When γ′-Ni3Al (Pm-3m) (+1.6% biaxial strain in the (001) plane) is calculated with AM05 (remark: without LO-TO splitting), the maximum zone-center phonon frequency (no LO-TO splitting) is 347 1/cm.
When SnSi4C5 (P3m1) is calculated with PBEsol (remark: without LO-TO splitting), the maximum zone-center phonon frequency (no LO-TO splitting) is 917 1/cm.
When Ba1 C2 Fe2 (I4/mmm, #139) is calculated with HSE06 (remark: without LO-TO splitting), the maximum zone-center phonon frequency (no LO-TO splitting) is 608 1/cm.
Experimentally, unstrained MgTe (phase not stated) has a zone-centre TO phonon of 235 cm⁻¹ (300 K, Raman spectroscopy). We ran PBEsol on MgTe (magnesium telluride) (F-43m, #216) (-1% uniaxial strain parallel to [110]) (remark: without LO-TO splitting) and found that its maximum zone-center phonon frequency (no LO-TO splitting) is 241 1/cm.
When Cu1 Ni2 Pt2 Ru3 (Fmmm, #69) ((001) biaxial strain, ε = +1%) is calculated with PBEsol (remark: without LO-TO splitting), the maximum zone-center phonon frequency (no LO-TO splitting) is 263 1/cm.
When Be3 Hg1 Te4 (P-43m, #215) ((110) biaxial strain, ε = -3%) is calculated with PBEsol (remark: without LO-TO splitting), the maximum zone-center phonon frequency (no LO-TO splitting) is 509 1/cm.
We ran PBEsol on Mo1 Nb2 (I4/mmm, #139) (remark: without LO-TO splitting) and found that its maximum zone-center phonon frequency (no LO-TO splitting) is 226 1/cm.
We ran PBEsol on Ca₂Ta₂O₇ (calcium pyrotantalate) (Fd-3m, #227) (ε = -4.5% along [111], all other strain components zero) (remark: without LO-TO splitting) and found that its maximum zone-center phonon frequency (no LO-TO splitting) is 969 1/cm.
When ThSi2-type YSi2 (I41/amd) (-1.5% biaxial strain in the (110) plane) is calculated with HSE06 (remark: without LO-TO splitting), the maximum zone-center phonon frequency (no LO-TO splitting) is 459 1/cm.
We ran PET-OMAD-S (machine-learned potential) on Pb3 S1 Sn1 Te3 (R3m, #160) (-2% uniaxial strain parallel to [0001]) (remark: without LO-TO splitting) and found that its maximum zone-center phonon frequency (no LO-TO splitting) is 181 1/cm.
When Au1 Br1 O2 Sr2 (R-3m, #166) is calculated with r2SCAN (remark: without LO-TO splitting), the maximum zone-center phonon frequency (no LO-TO splitting) is 596 1/cm.
Experiment gives PtS2 (P-3m1) a highest zone-centre phonon of 343 cm⁻¹ (film, Raman). When 1T-PtS2 (P-3m1) (+2.25% shear strain between [1-100] and [0001]) is calculated with GFN1-xTB (tight binding) (remark: doubtful: it relaxed to a cell whose proportions differ from the given one's by over 8%; without LO-TO splitting), the maximum zone-center phonon frequency (no LO-TO splitting) is 315 1/cm.
We ran r2SCAN on InGa2Al3Sb6 (P3m1) (+1% biaxial strain in the (11-20) plane) (remark: without LO-TO splitting) and found that its maximum zone-center phonon frequency (no LO-TO splitting) is 322 1/cm.
When Ga1 Ni1 Zn1 (Pmmm, #47) is calculated with HSE06 (remark: without LO-TO splitting), the maximum zone-center phonon frequency (no LO-TO splitting) is 294 1/cm.
We ran HSEsol on Ca1 Cu2 Se4 Si1 (I-42m, #121) (in the unit cell of CaCu₂SiS₄) (remark: without LO-TO splitting) and found that its maximum zone-center phonon frequency (no LO-TO splitting) is 502 1/cm.
When Ba1 Ge1 Li2 S2 Se2 (Fmm2, #42) is calculated with r2SCAN (remark: without LO-TO splitting), the maximum zone-center phonon frequency (no LO-TO splitting) is 387 1/cm.